Calculations on BaCoZnAl (R3m) with GAM yield a cell volume per atom of 23 Å³/atom.
With DFT (r2SCAN), we obtain for tetragonal Al5Pt2Ti (I4/mmm) (+2.4% uniaxial strain along [100]) a cell volume per atom of 15 Å³/atom.
With SevenNet-0 (machine-learned potential), we obtain for Sr6TaO8 (Fm-3m) a cell volume per atom of 18 Å³/atom.
With optB88-vdW, we obtain for orthorhombic PtLaGeSi (Cmcm) a cell volume per atom of 21 Å³/atom.
Calculations on tetragonal WZr2C2 (P4/mbm) with r2SCAN+SOC yield a cell volume per atom of 13 Å³/atom.
Calculations on U3Si (I4/mcm) (+2.4% biaxial strain in the (100) plane) with DFT (PBEsol) yield a cell volume per atom of 19 Å³/atom. In experiments on unstrained U3Si (I4/mcm), the volume is 19.77 Å³/atom (diffraction).
Calculations on rhombohedral Pb3Cd4S6Se (R3m) with DFT (r2SCAN) yield a cell volume per atom of 30 Å³/atom.
Calculations on CaFeNiSi2 (I-4m2) (-1% biaxial strain in the (001) plane) with r2SCAN-L yield a cell volume per atom of 15 Å³/atom.
With MACE-MPA-0 (machine-learned potential), we obtain for tetragonal MgTl2H4 (I4/mmm) a cell volume per atom of 16 Å³/atom.
With PET-OMAD-S (machine-learned potential), we obtain for Ga4N3P (R3m) a cell volume per atom of 13 Å³/atom.
With DFT (r2SCAN), we obtain for triclinic Ga2MgAg2Y2 (P1) (P1 order) a cell volume per atom of 21 Å³/atom.
Calculations on trigonal Ni2Co9Fe (P3m1) with HSE03 yield a cell volume per atom of 12 Å³/atom.
With DFT-LDA, we obtain for ZnAl2SnN4 (Pm) (-1% biaxial strain in the (001) plane) a cell volume per atom of 12 Å³/atom.
Calculations on orthorhombic Co6NbSi5 (Cmmm) (at 6 GPa) with DFT (r2SCAN) yield a cell volume per atom of 11 Å³/atom.
Calculations on rhombohedral ZrSc8N6 (R-3) (at 1.5 GPa) with DFT (r2SCAN) yield a cell volume per atom of 14 Å³/atom.
With DFT (r2SCAN), we obtain for Co7Ir (I4/mmm) a cell volume per atom of 12 Å³/atom.
Calculations on C4H5BrN2O (P-1) with HSE06+D3 yield a cell volume per atom of 11 Å³/atom. Measurements on C4H5BrN2O (P-1) find a volume of 11.53 Å³/atom (293 K, diffraction).
Calculations on tetragonal NbTiSb (I4/mmm) with MS0 yield a cell volume per atom of 19 Å³/atom.
With DFT (PBEsol), we obtain for HT-PtTiGe a cell volume per atom of 15 Å³/atom.
With DFT (PBEsol), we obtain for cubic CsSnCl3 (Pm-3m) a cell volume per atom of 33 Å³/atom. In experiments on it, the volume is 33.35 Å³/atom (diffraction).
With SCAN+rVV10, we obtain for tetragonal Al4BP5 (I-4m2) a cell volume per atom of 18 Å³/atom.
With PET-MAD-S 1.6 (machine-learned potential), we obtain for rhombohedral CsClF2 (R-3m) a cell volume per atom of 30 Å³/atom.
Calculations on orthorhombic Cu3Ag5 (Amm2) (+0.8% uniaxial strain along [010]) with EAM (force field) yield a cell volume per atom of 15 Å³/atom.
Calculations on orthorhombic SnHf2GeO8 (Pmmm) with DFT (PBEsol) yield a cell volume per atom of 12 Å³/atom.
Calculations on B5PN2Sb2 (Imm2) with BLYP yield a cell volume per atom of 12 Å³/atom.
Calculations on trigonal Al3In3P5Sb (P3m1) (-1.5% biaxial strain in the (10-10) plane) with DFT (PBEsol) yield a cell volume per atom of 24 Å³/atom.
Calculations on monoclinic C7H3F2N (P21/m) (at 4 GPa) with HSE06+D3(BJ) yield a cell volume per atom of 9 Å³/atom. As measured, C7H3F2N (P21/m) at ambient pressure has a volume of 11.80 Å³/atom (172 K, diffraction).
Calculations on epsilon-Bi2O3 (Pccn) (+2% uniaxial strain along [100]) with DFT (PBEsol) yield a cell volume per atom of 18 Å³/atom. Experiment gives unstrained Bi2O3 (Pccn) a volume of 17.62 Å³/atom (293 K, diffraction).
With r2SCAN+D3(BJ), we obtain for C6H6O4 (P21) (at 1 GPa) a cell volume per atom of 9 Å³/atom. Measurements on C6H6O4 (P21) at ambient pressure find a volume of 9.73 Å³/atom (173 K, diffraction).
With DFT (PBEsol), we obtain for tetragonal Sn2Y2Ba2O (I4/mmm) a cell volume per atom of 29 Å³/atom.
With hybrid DFT (HSE06), we obtain for tetragonal Pt4YCa3 (I4/mmm) (+0.75% uniaxial strain along [001]) a cell volume per atom of 21 Å³/atom.
With DFT (r2SCAN), we obtain for orthorhombic PdO2F (C2221) (-3% biaxial strain in the (010) plane) a cell volume per atom of 11 Å³/atom.